Calculated properties

1. LaAgPbSb [P4/nmm], +4.5% biaxial strain in the (110) plane, other dimensions held: LDA density of states within about 0.2 eV of the Fermi level 0.529 states/eV per atom, energy relative to the unstrained cell 43.40 meV/atom, mean in-plane stress, positive in tension 5.375 GPa
2. wurtzite AlSb, biaxially strained by +1.5% in the (0001) plane: LDA (remark: doubtful) static dielectric constant 13.2 [expt.: unstrained AlSb (F-43m): static permittivity = 12.04]
3. strontium chromium oxide (SrCrO2) [No. 123]: GGA-PBE formation energy -2.18 eV/atom
4. sodium scandium gold oxide (NaSc2AuO4) [No. 12], -1.6% [100] uniaxial strain: GGA-PBE longest distance from Sc to its first shell of neighbours 2.202 Å, mean transverse strain 0.545 %
5. strontium gallium arsenide (Sr6GaAs5) [No. 193]: GGA-PBEsol density 4.049 g/cm³, mean distance to the nearest neighbour 2.828 Å, lattice constant a 7.765 Å, lattice constant c 15.24 Å, mean distance from the As site to its first shell of neighbours 2.922 Å
6. Al4P3Sb [No. 38]: GFN1-xTB (tight binding) elastic Debye temperature 386.2 K
7. Hf5As5O2 [No. 12]: SevenNet-0 (machine-learned potential) (remark: without LO-TO splitting) highest zone-center phonon 361 cm-1
8. NaPbSi [P63/mmc], on the lattice of InPbSi: r²SCAN mean distance to the nearest neighbour 3.054 Å, mean distance from the Na site to its 14 nearest neighbours 3.358 Å